| formula | space group | case | experiment | method | remark | work function [eV] |
|---|---|---|---|---|---|---|
| B20 manganese monosilicide | - | (001)-oriented surface, 6.7 Å thick film | - | PBEsol | - | 4.39 |
| Pt2SSe2Te | - | In substituting for Pt (next to 3 Se and 3 Te) in a sheet, 1 in 8 | - | LDA | doubtful | 5.46 |
| monoclinic TiSiGe | P2/c | (001)-oriented surface, 4.2 Å thick film | - | revPBE | - | 3.47 |
| monoclinic Au3CuSn4 | C2/m | (100)-oriented surface, 10.8 Å thick film | - | PBEsol | - | 4.61 |
| rhombohedral germanium carbide | R-3m | (11-20)-oriented surface, 9.8 Å thick film | - | PBE | - | 4.50 |
| monoclinic NiAu | C2/m | (001)-oriented surface, 4.3 Å thick film | - | PBEsol | - | 5.37 |
| B33 ZrNi | Cmcm | (001) surface, 10.2 Å film | - | revPBE | - | 3.12 |
| cubic palladium diselenide | - | (001)-oriented surface, 6.3 Å thick film | PdSe2 (puckered pentagonal layered, Pbca): work function = 4.88 eV (film, 20 layers, Kelvin probe force microscopy) | PBEsol | - | 5.19 |